According to r2SCAN+SOC, hole carriers in NdCuW2O8 [P-1] (remark: The undoped crystal's own electrons and holes change the coefficient by 10 μV/K or more up to 10¹⁸ per cm³ at 900 K, and the second set's often at heavier doping and lower temperature too. Those values hang on the gap, and on giving electrons and holes the same relaxation time. r2SCAN usually makes a gap too narrow. In the DFT code and without spin-orbit coupling, HSE06 gives these bands a gap of 2.52 eV) has an absolute Seebeck coefficient S(T = 300 K) at doping level N = 1e+18 cm⁻³ of 674 uV/K, an absolute Seebeck coefficient S(T = 300 K) at doping level N = 1e+19 cm⁻³ of 476 uV/K, an absolute Seebeck coefficient S(T = 300 K) at doping level N = 1e+20 cm⁻³ of 282 uV/K and an absolute Seebeck coefficient S(T = 300 K) at doping level N = 1e+21 cm⁻³ of 113 uV/K. At the r²SCAN level, BaSnGe3O9 [P-6c2] shows a powder d_eff of 0.19 pm/V, a largest second-harmonic generation d coefficient for all-parallel polarisations of 0.28 pm/V and a Miller's delta of 0.023 pm/V. According to r2SCAN+SOC, hole carriers in Ba4As2S [I-42d] has an absolute Seebeck coefficient S(T = 900 K) at doping level N = 1e+18 cm⁻³ of 706 uV/K, an absolute Seebeck coefficient S(T = 900 K) at doping level N = 1e+19 cm⁻³ of 514 uV/K, an absolute Seebeck coefficient S(T = 900 K) at doping level N = 1e+20 cm⁻³ of 317 uV/K and an absolute Seebeck coefficient S(T = 900 K) at doping level N = 1e+21 cm⁻³ of 126 uV/K. According to r2SCAN+U, tavorite lithium iron hydroxyphosphate has an average phonon frequency of the Li atoms of 356 cm-1, an average phonon frequency of the Fe atoms of 252 cm-1, an average phonon frequency of the H atoms of 1702 cm-1, an average phonon frequency of the P atoms of 640 cm-1 and an average phonon frequency of the O atoms of 498 cm-1. According to r2SCAN+U, majindeite (Mg2Mo3O8) has a volume per atom of 11 Å³/atom. Experiment gives it a volume of 10.93 Å³/atom (293 K, diffraction). At the r²SCAN level, beta-silicon nitride (temperature: 300 K) shows a lattice thermal conductivity along the a axis of 140 W/m-K, a b-axis lattice thermal conductivity of 140 W/m-K and a lattice thermal conductivity along the c axis of 330 W/m-K. In the lab, Si3N4 (P63/m) shows a thermal conductivity of 69 W/(m K) (in the basal plane, 300 K) and a thermal conductivity of 180 W/(m K) (along c, 300 K). At the r2SCAN+SOC level, electrons in Ba2BiNbO6 [R-3] shows an absolute Seebeck coefficient S(T = 600 K) at doping level N = 1e+18 cm⁻³ of -612 uV/K, an absolute Seebeck coefficient S(T = 600 K) at doping level N = 1e+19 cm⁻³ of -415 uV/K, an absolute Seebeck coefficient S(T = 600 K) at doping level N = 1e+20 cm⁻³ of -227 uV/K and an absolute Seebeck coefficient S(T = 600 K) at doping level N = 1e+21 cm⁻³ of -87 uV/K. According to r²SCAN, Hg-1223 (Ba2Ca2Cu3HgO8) [P4/mmm] has an average phonon frequency of the Ba atoms of 108 cm-1, an average phonon frequency of the Ca atoms of 213 cm-1, an average phonon frequency of the Cu atoms of 223 cm-1, an average phonon frequency of the Hg atoms of 84 cm-1 and an average phonon frequency of the O atoms of 354 cm-1. According to r2SCAN+rVV10, YBiSe3 [R3m] (temperature: 600 K) has a cubic force at classical thermal amplitudes (% of harmonic) of 26, a percentage contribution of four-phonon processes to the scattering of heat-carrying phonons of 12 and a percentage of lattice thermal conductivity from wave-like tunnelling of 7. At the r²SCAN level, cubic titanium trialuminide (temperature: 600 K) shows a cubic force at classical thermal amplitudes (% of harmonic) of 19, a percentage contribution of four-phonon processes to the scattering of heat-carrying phonons of 24 and a percentage of lattice thermal conductivity from wave-like tunnelling of 2. According to r2SCAN and HSE06, LuCuB5O10 [Ibam] has an electronic dielectric constant of 2.99, an ionic dielectric constant ε_ion of 3.97, a refr. index of 1.73, a birefringence Δn of 0.132, a below-gap reflectance of 0.071 and an electronic polarisability of 15.7 Å³ per formula unit. According to r²SCAN, La2GaN3 [C2/c] has an rms vibrational amplitude of lanthanum along a single axis at T = 298 K of 0.074 Å, an rms vibrational amplitude of gallium along a single axis at T = 298 K of 0.064 Å and an rms vibrational amplitude of nitrogen along a single axis at T = 298 K of 0.089 Å. At the r²SCAN level, Mg2HfO4 [C2/m] shows a calculated band gap of 4.4 eV. At the r²SCAN level, alpha-sodium monouranate shows an ε(0) of 10. According to r²SCAN, fluorite-type CoSi2 [Fm-3m] has an average phonon frequency of the Co atoms of 247 cm-1 and an average phonon frequency of the Si atoms of 316 cm-1. According to r²SCAN, Ba3Cu2RuO9 [P-3m1] has a phonon band centre of 261 cm-1, a first-moment Debye temperature of 501 K, a widest gap in the phonon density of states of 0 cm-1, a phonon zero-point energy E_ZP of 48.5 meV atom⁻¹ and a heat capacity per unit mass at constant volume and 298 K of 0.410 J/(g K). According to r²SCAN, AgSnO(AsO4) [C2/c] (at 300 K) has a lattice thermal conductivity κ_L of an individual 100 nm crystallite along the a axis of 1.8 W/m-K, a lattice contribution to the thermal conductivity along b within one grain of size 100 nm of 1.6 W/m-K and a grain-interior phonon thermal conductivity parallel to c at 100 nm grain size of 1.8 W/m-K. According to r2SCAN+rVV10, InGaSnF6 [P3m1] has an upper bound on the polarization switching barrier of 299 meV atom⁻¹, an upper bound on the polar well depth of 299 meV atom⁻¹, an ideal polarisation reversal field (upper limit) of 64.5 MV/cm and an excess energy of the non-polar reference phase over the polar crystal of 299 meV atom⁻¹. According to HSE06+SOC, holes in La6Al2GeS14 [P3] has an absolute Seebeck coefficient S(T = 900 K) at doping level N = 1e+18 cm⁻³ of 673 uV/K, an absolute Seebeck coefficient S(T = 900 K) at doping level N = 1e+19 cm⁻³ of 475 uV/K, an absolute Seebeck coefficient S(T = 900 K) at doping level N = 1e+20 cm⁻³ of 282 uV/K and an absolute Seebeck coefficient S(T = 900 K) at doping level N = 1e+21 cm⁻³ of 115 uV/K. At the r²SCAN level, hexagonal iron monostannide (temperature: 300 K) shows a median MFP of heat-carrying phonons of 18 nm, a median v_g of heat-carrying phonons of 2.2 km/s and a median phonon scattering time for heat-carrying modes of 8.8 ps. According to HSE06+SOC, hole carriers in C2H8Li2N10O3 [P-1] (remark: The holes are so heavy that they may hop rather than move in bands, which the calculation assumes) has an absolute Seebeck coefficient S(T = 900 K) at doping level N = 1e+18 cm⁻³ of 778 uV/K, an absolute Seebeck coefficient S(T = 900 K) at doping level N = 1e+19 cm⁻³ of 580 uV/K, an absolute Seebeck coefficient S(T = 900 K) at doping level N = 1e+20 cm⁻³ of 381 uV/K and an absolute Seebeck coefficient S(T = 900 K) at doping level N = 1e+21 cm⁻³ of 180 uV/K. At the r²SCAN level, MgSn(AsO4)2 [C2/m] (temperature: 600 K) shows a frequency ω at which the normalized cumulative κ_L reaches 50% of 74 cm-1 and a frequency ω at which the normalized cumulative κ_L reaches 90% of 228 cm-1. According to r²SCAN, IrSb2 [P21/c] (temperature: 300 K) has a lattice thermal conductivity κ_L of an individual 100 nm crystallite along the a axis of 8.2 W/m-K, a lattice contribution to the thermal conductivity along b within one grain of size 100 nm of 9.6 W/m-K and a grain-interior phonon thermal conductivity parallel to c at 100 nm grain size of 8.9 W/m-K. At the r²SCAN level, Hf3SiO8 [I-42m] shows a powder d_eff of 2.16 pm/V, a largest second-harmonic generation d coefficient for all-parallel polarisations of 2.95 pm/V and a Miller's delta of 0.057 pm/V.